Simulation summary

With r2SCAN meta-GGA, we obtain for rhombohedral Sr₂ReTcO₆ in R3̄, rhombohedral a mass per unit volume of 7.42 g/cm^3, an E_hull (compound itself excluded from the hull) of 25 meV per atom and an energy of cohesion of 5.82 eV atom⁻¹.
With r2SCAN meta-GGA, we obtain for La4Ag4O9 in Cm a mass per unit volume of 6.16 g/cm^3, an E_hull (compound itself excluded from the hull) of 79 meV per atom and an energy of cohesion of 5.30 eV atom⁻¹.
Calculations on MgZr2I6 in P-3m1 with r2SCAN+rVV10 yield a first-step mass loss due to I release of 52.4 %.
Calculations on Ba2ScAlTe4Se in Cmc21 with r2SCAN+rVV10 yield a theoretical bandgap of 1.2 eV.
With r2SCAN meta-GGA, we obtain for cubic (NH₄)₂NaAlF₆ in Fm3̄m, cubic a cell volume per atom of 8 Å^3/atom. Experiment gives (NH4)2NaAlF6 (Fm-3m) a volume of 8.07 Å³/atom (295 K, diffraction).
With derived from G0W0 with the Wannier-Mott model (from r2SCAN), we obtain for rhombohedral YH₂Cl in R3̄m, rhombohedral a theoretical absolute difference between the optical band gap and 4.4 eV of 1.12 eV.
Calculations on cubic RbNiBr₃ in Pm3̄m, cubic with r2SCAN+rVV10 yield a mass per unit volume of 4.81 g/cm^3, an E_hull (compound itself excluded from the hull) of 56 meV per atom and an energy of cohesion of 3.21 eV atom⁻¹.
With DFT (PBE), we obtain for triclinic Y₂Hf₄O₁₁ in P1̄, triclinic an E_form of -3.5 eV atom⁻¹.
Calculations on orthorhombic KVOF₃ in Cmc2₁, orthorhombic with r2SCAN meta-GGA yield a cell volume per atom of 15 Å^3/atom.
Calculations on triclinic RbNb₃O₂N₄ in P1̄, triclinic with r2SCAN+rVV10 yield a magnetization M of 0.0 μB per atom.
Calculations on rhombohedral HgHfN₂ in R3̄m, rhombohedral with HSE06 hybrid DFT yield a theoretical smallest direct band-gap energy Eg,dir of 2.44 eV.
With HSE06 hybrid DFT, we obtain for trigonal TlAgP₂S₆ in P3̄1c, trigonal a theoretical smallest direct band-gap energy Eg,dir of 1.23 eV.
With r2SCAN meta-GGA, we obtain for hexagonal SrPt₂ in P6₃/mmc, hexagonal a mass per unit volume of 13.19 g/cm^3, an E_hull (compound itself excluded from the hull) of 66 meV per atom, an energy of cohesion of 5.27 eV atom⁻¹ and a D(EF) of 0.37 per eV per atom. Measurements on SrPt2 (Cu2Mg type (C15), Fd-3m) find a density of 13.65 g/cm³.
Calculations on triclinic Ba₃Pt₃F₁₆ in P1̄, triclinic with HSE06 hybrid DFT yield a theoretical smallest direct band-gap energy Eg,dir of 3.17 eV.
Calculations on orthorhombic Li₂CrTiO₄ in Imma, orthorhombic with r2SCAN+rVV10 yield an E_form of -2.7 eV atom⁻¹.
With r2SCAN meta-GGA, we obtain for cubic Li₂AlGe in F4̄3m, cubic a cell volume per atom of 16 Å^3/atom.
With r2SCAN meta-GGA, we obtain for hexagonal Sr₂NiIr₃ in P6₃/mmc, hexagonal a mass per unit volume of 12.02 g/cm^3, an energy of cohesion of 5.15 eV atom⁻¹ and a D(EF) of 0.65 per eV per atom.
With DFT (PBE), we obtain for NaLi(BF4)2 in C2/m a cell volume per atom of 12 Å^3/atom.
With a study of an altermagnet's splitting in HSE06 (with r2SCAN+U's k-mesh correction), we obtain for tetragonal Mn₂SiO₄ in I4̄2d, tetragonal (remark: from a coarse k-mesh) an average altermagnetic splitting ⟨ΔE⟩ from HSE06 of 0.028 eV.
Calculations on tetragonal Hf₂VTe₂ in I4/mmm, tetragonal with r2SCAN+rVV10 yield a largest local moment of 1.71 μ_B, a net magnetization of 0.00 T, a magnitude of the spin polarisation P at the Fermi energy of 0.0 % and a ferromagnetic stabilization energy relative to the lowest competing magnetic order of -9 meV per magnetic atom.
With r2SCAN meta-GGA, we obtain for LiSr2AlGe2 in Pmmn a mass per unit volume of 3.88 g/cm^3, an energy of cohesion of 3.35 eV atom⁻¹ and a D(EF) of 0.139 per eV per atom.
With r2SCAN meta-GGA, we obtain for orthorhombic BaErAgSe₃ in Cmcm, orthorhombic a reaction energy ΔE_rxn for decomposition releasing Se(s) of 0.63 eV per Se atom and a first-step mass loss due to Se release of 6.1 %.
With DFT (PBE), we obtain for orthorhombic PbSe in Cmcm, orthorhombic a cell volume per atom of 30 Å^3/atom. As measured, PbSe (Fm-3m) has a volume of 28.67 Å³/atom (298 K, diffraction).
With r2SCAN meta-GGA, we obtain for tetragonal NaNbO₃ in I4/mcm, tetragonal a mass per unit volume of 4.58 g/cm^3, an E_hull (compound itself excluded from the hull) of 14 meV per atom and an energy of cohesion of 5.93 eV atom⁻¹. As measured, NaNbO3 (Pbcm) has a density of 4.57 g/cm³ (theoretical (X-ray) density).